{"compound": "CdCuSi₃Sb₅", "space_group": "P1, #1", "system": "temperature: 300", "method": "Boltzmann equation in PET-MAD, on a structure that the potential relaxed and DFT didn't", "κC/(κP + κC) at 300 K (phonon BTE, ML potential) [%]": 0.54, "proportion of heat-carrying phonon scattering due to 4-phonon interactions at 300 K (Peierls-Boltzmann equation, machine-learning force field) [%]": 10.7, "phonon mean-free-path at a normalised accumulated thermal conductivity of 0.5 at 300 K (Peierls–Boltzmann equation, ML interatomic potential) [nm]": 259.8, "lattice contribution to the a-axis thermal conductivity at 300 K (MLFF + BTE) [W/(m·K)]": 9.62, "b-axis lattice thermal conductivity at 300 K (machine-learned interatomic potential, phonon BTE) [W/(m·K)]": 9.03, "lattice thermal conductivity κL in the c direction at 300 K from the phonon BTE with a machine learning interatomic potential [W/(m·K)]": 9.04}
{"compound": "hafnon (HfSiO₄)", "system": "temperature: 300", "method": "Boltzmann equation in PET-MAD, on a structure that the potential relaxed and DFT didn't", "κC/(κP + κC) at 300 K (phonon BTE, ML potential) [%]": 1.86, "proportion of heat-carrying phonon scattering due to 4-phonon interactions at 300 K (Peierls-Boltzmann equation, machine-learning force field) [%]": 3.9, "phonon mean-free-path at a normalised accumulated thermal conductivity of 0.5 at 300 K (Peierls–Boltzmann equation, ML interatomic potential) [nm]": 87.3, "lattice contribution to the a-axis thermal conductivity at 300 K (MLFF + BTE) [W/(m·K)]": 18.69, "b-axis lattice thermal conductivity at 300 K (machine-learned interatomic potential, phonon BTE) [W/(m·K)]": 18.69, "lattice thermal conductivity κL in the c direction at 300 K from the phonon BTE with a machine learning interatomic potential [W/(m·K)]": 26.62, "experimental value": "thermal conductivity = 13.3 W/(m K) (polycrystal, 97.6% dense, 303 K, laser flash and hot disk), thermal conductivity = 11 W/(m K) (polycrystal, 295 K)"}
{"compound": "BeMg₂S₃", "space_group": "Imm2, #44", "system": "temperature: 300", "method": "Boltzmann equation in PET-MAD, on a structure that the potential relaxed and DFT didn't", "κC/(κP + κC) at 300 K (phonon BTE, ML potential) [%]": 0.58, "proportion of heat-carrying phonon scattering due to 4-phonon interactions at 300 K (Peierls-Boltzmann equation, machine-learning force field) [%]": 6.8, "phonon mean-free-path at a normalised accumulated thermal conductivity of 0.5 at 300 K (Peierls–Boltzmann equation, ML interatomic potential) [nm]": 66.9, "lattice contribution to the a-axis thermal conductivity at 300 K (MLFF + BTE) [W/(m·K)]": 24.90, "b-axis lattice thermal conductivity at 300 K (machine-learned interatomic potential, phonon BTE) [W/(m·K)]": 24.80, "lattice thermal conductivity κL in the c direction at 300 K from the phonon BTE with a machine learning interatomic potential [W/(m·K)]": 24.68}
{"compound": "MgCd2Sb6", "space_group": "I4122", "system": "temperature: 300", "method": "Boltzmann equation in PET-MAD, on a structure that the potential relaxed and DFT didn't", "κC/(κP + κC) at 300 K (phonon BTE, ML potential) [%]": 10.75, "proportion of heat-carrying phonon scattering due to 4-phonon interactions at 300 K (Peierls-Boltzmann equation, machine-learning force field) [%]": 14.2, "phonon mean-free-path at a normalised accumulated thermal conductivity of 0.5 at 300 K (Peierls–Boltzmann equation, ML interatomic potential) [nm]": 40.9, "lattice contribution to the a-axis thermal conductivity at 300 K (MLFF + BTE) [W/(m·K)]": 1.11, "b-axis lattice thermal conductivity at 300 K (machine-learned interatomic potential, phonon BTE) [W/(m·K)]": 1.11, "lattice thermal conductivity κL in the c direction at 300 K from the phonon BTE with a machine learning interatomic potential [W/(m·K)]": 1.67}
{"compound": "Sc₂LuLaO₆", "space_group": "Pmc2₁, #26", "system": "temperature: 300", "method": "Boltzmann equation in PET-MAD, on a structure that the potential relaxed and DFT didn't", "κC/(κP + κC) at 300 K (phonon BTE, ML potential) [%]": 31.00, "proportion of heat-carrying phonon scattering due to 4-phonon interactions at 300 K (Peierls-Boltzmann equation, machine-learning force field) [%]": 10.0, "phonon mean-free-path at a normalised accumulated thermal conductivity of 0.5 at 300 K (Peierls–Boltzmann equation, ML interatomic potential) [nm]": 6.2, "lattice contribution to the a-axis thermal conductivity at 300 K (MLFF + BTE) [W/(m·K)]": 1.50, "b-axis lattice thermal conductivity at 300 K (machine-learned interatomic potential, phonon BTE) [W/(m·K)]": 2.11, "lattice thermal conductivity κL in the c direction at 300 K from the phonon BTE with a machine learning interatomic potential [W/(m·K)]": 1.71}
{"compound": "MgHBr", "space_group": "C2/m", "system": "temperature: 300", "method": "Boltzmann equation in PET-MAD, on a structure that the potential relaxed and DFT didn't", "κC/(κP + κC) at 300 K (phonon BTE, ML potential) [%]": 3.00, "proportion of heat-carrying phonon scattering due to 4-phonon interactions at 300 K (Peierls-Boltzmann equation, machine-learning force field) [%]": 5.0, "phonon mean-free-path at a normalised accumulated thermal conductivity of 0.5 at 300 K (Peierls–Boltzmann equation, ML interatomic potential) [nm]": 24.7, "lattice contribution to the a-axis thermal conductivity at 300 K (MLFF + BTE) [W/(m·K)]": 5.01, "b-axis lattice thermal conductivity at 300 K (machine-learned interatomic potential, phonon BTE) [W/(m·K)]": 6.44, "lattice thermal conductivity κL in the c direction at 300 K from the phonon BTE with a machine learning interatomic potential [W/(m·K)]": 1.29}
{"compound": "AgTlS₂", "space_group": "I-42d, #122", "system": "temperature: 300", "method": "Boltzmann equation in PET-MAD, on a structure that the potential relaxed and DFT didn't", "κC/(κP + κC) at 300 K (phonon BTE, ML potential) [%]": 8.05, "proportion of heat-carrying phonon scattering due to 4-phonon interactions at 300 K (Peierls-Boltzmann equation, machine-learning force field) [%]": 39.4, "phonon mean-free-path at a normalised accumulated thermal conductivity of 0.5 at 300 K (Peierls–Boltzmann equation, ML interatomic potential) [nm]": 31.2, "lattice contribution to the a-axis thermal conductivity at 300 K (MLFF + BTE) [W/(m·K)]": 1.21, "b-axis lattice thermal conductivity at 300 K (machine-learned interatomic potential, phonon BTE) [W/(m·K)]": 1.21, "lattice thermal conductivity κL in the c direction at 300 K from the phonon BTE with a machine learning interatomic potential [W/(m·K)]": 1.44}
{"compound": "ZnAl3ZrN5", "space_group": "P3m1", "system": "temperature: 300", "method": "Boltzmann equation in PET-MAD, on a structure that the potential relaxed and DFT didn't", "κC/(κP + κC) at 300 K (phonon BTE, ML potential) [%]": 1.38, "proportion of heat-carrying phonon scattering due to 4-phonon interactions at 300 K (Peierls-Boltzmann equation, machine-learning force field) [%]": 4.7, "phonon mean-free-path at a normalised accumulated thermal conductivity of 0.5 at 300 K (Peierls–Boltzmann equation, ML interatomic potential) [nm]": 40.1, "lattice contribution to the a-axis thermal conductivity at 300 K (MLFF + BTE) [W/(m·K)]": 39.48, "b-axis lattice thermal conductivity at 300 K (machine-learned interatomic potential, phonon BTE) [W/(m·K)]": 39.48, "lattice thermal conductivity κL in the c direction at 300 K from the phonon BTE with a machine learning interatomic potential [W/(m·K)]": 11.52}
{"compound": "Ga₂HgO₄", "space_group": "Fd-3m, #227", "system": "temperature: 300", "method": "Boltzmann equation in PET-MAD, on a structure that the potential relaxed and DFT didn't", "κC/(κP + κC) at 300 K (phonon BTE, ML potential) [%]": 16.00, "proportion of heat-carrying phonon scattering due to 4-phonon interactions at 300 K (Peierls-Boltzmann equation, machine-learning force field) [%]": 8.0, "phonon mean-free-path at a normalised accumulated thermal conductivity of 0.5 at 300 K (Peierls–Boltzmann equation, ML interatomic potential) [nm]": 3.9, "lattice contribution to the a-axis thermal conductivity at 300 K (MLFF + BTE) [W/(m·K)]": 2.87, "b-axis lattice thermal conductivity at 300 K (machine-learned interatomic potential, phonon BTE) [W/(m·K)]": 2.87, "lattice thermal conductivity κL in the c direction at 300 K from the phonon BTE with a machine learning interatomic potential [W/(m·K)]": 2.87}
{"compound": "Be2B2O5", "space_group": "C2", "system": "temperature: 300", "method": "Boltzmann equation in PET-MAD, on a structure that the potential relaxed and DFT didn't", "κC/(κP + κC) at 300 K (phonon BTE, ML potential) [%]": 0.61, "proportion of heat-carrying phonon scattering due to 4-phonon interactions at 300 K (Peierls-Boltzmann equation, machine-learning force field) [%]": 2.5, "phonon mean-free-path at a normalised accumulated thermal conductivity of 0.5 at 300 K (Peierls–Boltzmann equation, ML interatomic potential) [nm]": 64.1, "lattice contribution to the a-axis thermal conductivity at 300 K (MLFF + BTE) [W/(m·K)]": 48.25, "b-axis lattice thermal conductivity at 300 K (machine-learned interatomic potential, phonon BTE) [W/(m·K)]": 50.93, "lattice thermal conductivity κL in the c direction at 300 K from the phonon BTE with a machine learning interatomic potential [W/(m·K)]": 64.25}
{"compound": "GaCsSi₇Te₁₂", "space_group": "P1, #1", "system": "temperature: 300", "method": "Boltzmann equation in PET-MAD, on a structure that the potential relaxed and DFT didn't", "κC/(κP + κC) at 300 K (phonon BTE, ML potential) [%]": 39.45, "proportion of heat-carrying phonon scattering due to 4-phonon interactions at 300 K (Peierls-Boltzmann equation, machine-learning force field) [%]": 16.6, "phonon mean-free-path at a normalised accumulated thermal conductivity of 0.5 at 300 K (Peierls–Boltzmann equation, ML interatomic potential) [nm]": 4.1, "lattice contribution to the a-axis thermal conductivity at 300 K (MLFF + BTE) [W/(m·K)]": 0.21, "b-axis lattice thermal conductivity at 300 K (machine-learned interatomic potential, phonon BTE) [W/(m·K)]": 0.21, "lattice thermal conductivity κL in the c direction at 300 K from the phonon BTE with a machine learning interatomic potential [W/(m·K)]": 0.20}
{"compound": "Bi4CuSnIr7Te3Se8", "space_group": "R3", "system": "temperature: 300", "method": "Boltzmann equation in PET-MAD, on a structure that the potential relaxed and DFT didn't", "κC/(κP + κC) at 300 K (phonon BTE, ML potential) [%]": 6.00, "proportion of heat-carrying phonon scattering due to 4-phonon interactions at 300 K (Peierls-Boltzmann equation, machine-learning force field) [%]": 14.5, "phonon mean-free-path at a normalised accumulated thermal conductivity of 0.5 at 300 K (Peierls–Boltzmann equation, ML interatomic potential) [nm]": 69.7, "lattice contribution to the a-axis thermal conductivity at 300 K (MLFF + BTE) [W/(m·K)]": 2.55, "b-axis lattice thermal conductivity at 300 K (machine-learned interatomic potential, phonon BTE) [W/(m·K)]": 2.55, "lattice thermal conductivity κL in the c direction at 300 K from the phonon BTE with a machine learning interatomic potential [W/(m·K)]": 3.04}
{"compound": "AlGaOs₂FeSi₃", "space_group": "P-1, #2", "system": "temperature: 300", "method": "Boltzmann equation in PET-MAD, on a structure that the potential relaxed and DFT didn't", "κC/(κP + κC) at 300 K (phonon BTE, ML potential) [%]": 7.45, "proportion of heat-carrying phonon scattering due to 4-phonon interactions at 300 K (Peierls-Boltzmann equation, machine-learning force field) [%]": 2.6, "phonon mean-free-path at a normalised accumulated thermal conductivity of 0.5 at 300 K (Peierls–Boltzmann equation, ML interatomic potential) [nm]": 64.2, "lattice contribution to the a-axis thermal conductivity at 300 K (MLFF + BTE) [W/(m·K)]": 5.30, "b-axis lattice thermal conductivity at 300 K (machine-learned interatomic potential, phonon BTE) [W/(m·K)]": 5.19, "lattice thermal conductivity κL in the c direction at 300 K from the phonon BTE with a machine learning interatomic potential [W/(m·K)]": 5.75}
{"compound": "Be₂OsRuGe₂", "space_group": "Amm2, #38", "system": "temperature: 300", "method": "Boltzmann equation in PET-MAD, on a structure that the potential relaxed and DFT didn't", "κC/(κP + κC) at 300 K (phonon BTE, ML potential) [%]": 0.63, "proportion of heat-carrying phonon scattering due to 4-phonon interactions at 300 K (Peierls-Boltzmann equation, machine-learning force field) [%]": 6.5, "phonon mean-free-path at a normalised accumulated thermal conductivity of 0.5 at 300 K (Peierls–Boltzmann equation, ML interatomic potential) [nm]": 38.6, "lattice contribution to the a-axis thermal conductivity at 300 K (MLFF + BTE) [W/(m·K)]": 11.75, "b-axis lattice thermal conductivity at 300 K (machine-learned interatomic potential, phonon BTE) [W/(m·K)]": 12.22, "lattice thermal conductivity κL in the c direction at 300 K from the phonon BTE with a machine learning interatomic potential [W/(m·K)]": 15.84}
{"compound": "In₂HgTe₄", "space_group": "R3, #146", "system": "temperature: 300", "method": "Boltzmann equation in PET-MAD, on a structure that the potential relaxed and DFT didn't", "κC/(κP + κC) at 300 K (phonon BTE, ML potential) [%]": 6.86, "proportion of heat-carrying phonon scattering due to 4-phonon interactions at 300 K (Peierls-Boltzmann equation, machine-learning force field) [%]": 15.3, "phonon mean-free-path at a normalised accumulated thermal conductivity of 0.5 at 300 K (Peierls–Boltzmann equation, ML interatomic potential) [nm]": 77.9, "lattice contribution to the a-axis thermal conductivity at 300 K (MLFF + BTE) [W/(m·K)]": 0.91, "b-axis lattice thermal conductivity at 300 K (machine-learned interatomic potential, phonon BTE) [W/(m·K)]": 0.91, "lattice thermal conductivity κL in the c direction at 300 K from the phonon BTE with a machine learning interatomic potential [W/(m·K)]": 1.10}
{"compound": "Mn₂La₂O₇", "space_group": "Fd-3m, #227", "system": "temperature: 300", "method": "Boltzmann equation in PET-OMat, on a structure that the potential relaxed and DFT didn't", "κC/(κP + κC) at 300 K (phonon BTE, ML potential) [%]": 12.25, "proportion of heat-carrying phonon scattering due to 4-phonon interactions at 300 K (Peierls-Boltzmann equation, machine-learning force field) [%]": 8.2, "phonon mean-free-path at a normalised accumulated thermal conductivity of 0.5 at 300 K (Peierls–Boltzmann equation, ML interatomic potential) [nm]": 22.6, "lattice contribution to the a-axis thermal conductivity at 300 K (MLFF + BTE) [W/(m·K)]": 4.74, "b-axis lattice thermal conductivity at 300 K (machine-learned interatomic potential, phonon BTE) [W/(m·K)]": 4.74, "lattice thermal conductivity κL in the c direction at 300 K from the phonon BTE with a machine learning interatomic potential [W/(m·K)]": 4.74}